Computed values

| Crystal | Space group | System | Theory | Remark | Result | lab value |
|---|---|---|---|---|---|---|
| CaC2-type yttrium dicarbide | - | - | HISS | - | near-Fermi-level density of states (DOS, window half-width ≈ 0.2 eV) 0.215 states/eV per atom; mean carrier speed at the Fermi energy 10.83 10⁵ m/s | - |
| Pt (platinum) | Fm-3m, #225 | +3% uniaxial deformation along [111], cell otherwise fixed | r²SCAN | - | near-Fermi-level density of states (DOS, window half-width ≈ 0.2 eV) 1.782 states/eV per atom; mean carrier speed at the Fermi energy 4.186 10⁵ m/s; direction-averaged ω$_p$ 8.740 eV; ab-plane unscreened plasma frequency 8.969 eV; intraband plasma energy for polarisation parallel to the c axis 8.262 eV; directionally averaged resistivity–mean free path product 3.718 10⁻¹⁶ Ω m² | unstrained Pt (Fm-3m): plasma energy = 6.6 eV (300 K, infrared Drude fit), plasma energy = 5.15 eV (Drude fit by eye to infrared optical constants); unstrained Pt (fcc, Fm-3m): plasma energy = 5.15 eV (optical) |
| Ti2WIn | P4/mmm | +3% uniaxial strain along [110] | WC | - | near-Fermi-level density of states (DOS, window half-width ≈ 0.2 eV) 0.666 states/eV per atom; mean carrier speed at the Fermi energy 3.252 10⁵ m/s | - |
| Ti$_4$GaN$_2$S | P-6m2, #187 | - | AM05 | - | near-Fermi-level density of states (DOS, window half-width ≈ 0.2 eV) 0.491 states/eV per atom | - |
| 3C-elemental silver | - | under biaxial strain of +3% in the (111) plane, other dimensions fixed | SCAN+rVV10 | - | near-Fermi-level density of states (DOS, window half-width ≈ 0.2 eV) 0.269 states/eV per atom; mean carrier speed at the Fermi energy 14.41 10⁵ m/s; direction-averaged ω$_p$ 9.072 eV; ab-plane unscreened plasma frequency 9.035 eV; intraband plasma energy for polarisation parallel to the c axis 9.147 eV; directionally averaged resistivity–mean free path product 8.820 10⁻¹⁶ Ω m² | unstrained Ag (Fm-3m): plasma energy = 9 eV, plasma energy = 9.2 eV (Drude fit with constant interband permittivity) |
| BP | Fm-3m | - | vdW-DF3-opt2 | - | near-Fermi-level density of states (DOS, window half-width ≈ 0.2 eV) 0.379 states/eV per atom; mean carrier speed at the Fermi energy 11.02 10⁵ m/s; total energy per atom referenced to the zinc-blende (B3) structure 1045 meV/atom | - |
| HfZr$_2$RuN$_4$ | P-6m2, #187 | with the lattice vectors of HfZr$_2$TiN$_4$ | LDA | - | near-Fermi-level density of states (DOS, window half-width ≈ 0.2 eV) 0.529 states/eV per atom | - |
| Cu$_2$HgSnSTe$_2$Se | Cm, #8 | - | PBEsol+D3 | - | near-Fermi-level density of states (DOS, window half-width ≈ 0.2 eV) 0.108 states/eV per atom | - |
| Zr$_3$Se$_2$ | I4/mmm, #139 | - | HSE06 | - | near-Fermi-level density of states (DOS, window half-width ≈ 0.2 eV) 0.267 states/eV per atom | - |
| Ta$_2$GeSi$_3$ | C2, #5 | - | optB88-vdW | - | near-Fermi-level density of states (DOS, window half-width ≈ 0.2 eV) 0.281 states/eV per atom | - |
| SrMgZnGa2 | I-4m2 | at 3 GPa | PBEsol | - | near-Fermi-level density of states (DOS, window half-width ≈ 0.2 eV) 0.406 states/eV per atom | - |
| ZrPd2Al | Fm-3m | on the lattice of ZrPd2In | r²SCAN | - | near-Fermi-level density of states (DOS, window half-width ≈ 0.2 eV) 0.680 states/eV per atom; mean carrier speed at the Fermi energy 4.161 10⁵ m/s | - |
| CoBi$_2$O$_6$ | P-31m, #162 | - | LDA+U | - | near-Fermi-level density of states (DOS, window half-width ≈ 0.2 eV) 0.185 states/eV per atom; spin polarisation of the electronic states near the Fermi level -93.13 %; largest local magnetic moment (spin contribution) 2.667 Bohr magnetons | - |
| ScPd$_4$Au | F-43m, #216 | - | HSE06 | - | near-Fermi-level density of states (DOS, window half-width ≈ 0.2 eV) 0.431 states/eV per atom | - |
| LaPdNi$_4$ | Cmmm, #65 | - | optB88-vdW | - | near-Fermi-level density of states (DOS, window half-width ≈ 0.2 eV) 1.125 states/eV per atom; spin polarisation of the electronic states near the Fermi level -30.43 %; largest local magnetic moment (spin contribution) 0.297 Bohr magnetons | - |
| Ca$_2$IrPt$_3$ | R-3m, #166 | - | r²SCAN | - | near-Fermi-level density of states (DOS, window half-width ≈ 0.2 eV) 0.377 states/eV per atom | - |
| Na$_2$SnSTe$_2$ | P3m1, #156 | - | PBEsol | doubtful | near-Fermi-level density of states (DOS, window half-width ≈ 0.2 eV) 0.521 states/eV per atom | - |
| blue gold (AuIn$_2$) | - | under biaxial strain of +1% in the (110) plane, other dimensions fixed | PBEsol | - | near-Fermi-level density of states (DOS, window half-width ≈ 0.2 eV) 0.348 states/eV per atom; mean carrier speed at the Fermi energy 11.52 10⁵ m/s; ΔE vs. the undeformed cell 1.964 meV/atom; average in-plane stress (tensile positive) 1.423 GPa | - |
| TiZr$_4$ | R-3m, #166 | - | PBEsol | - | near-Fermi-level density of states (DOS, window half-width ≈ 0.2 eV) 1.822 states/eV per atom; C$_{11}$ 122.9 GPa; C$_{12}$ 88.11 GPa; C$_{13}$ 77.04 GPa; C$_{33}$ 132.1 GPa; C$_{44}$ 7.42 GPa | - |
| HfCuGa$_5$ | P4/mmm, #123 | - | HSE06 | doubtful: the k-mesh, or the interpolation on it, may be too coarse | near-Fermi-level density of states (DOS, window half-width ≈ 0.2 eV) 0.304 states/eV per atom | - |
| Cu$_3$Ni | P6$_3$/mmc, #194 | - | PBEsol | - | near-Fermi-level density of states (DOS, window half-width ≈ 0.2 eV) 0.483 states/eV per atom | - |
| SrMgAg | P4/nmm, #129 | with the lattice vectors of SrMgZn | HISS | - | near-Fermi-level density of states (DOS, window half-width ≈ 0.2 eV) 0.644 states/eV per atom | - |
| Mo$_3$Ru | Immm, #71 | with the lattice vectors of Nb$_3$Ru | HSE06 | - | near-Fermi-level density of states (DOS, window half-width ≈ 0.2 eV) 0.734 states/eV per atom; mean carrier speed at the Fermi energy 5.017 10⁵ m/s | - |
| LaSc$_3$ | Cmmm, #65 | - | BEEF-vdW | - | near-Fermi-level density of states (DOS, window half-width ≈ 0.2 eV) 1.535 states/eV per atom | - |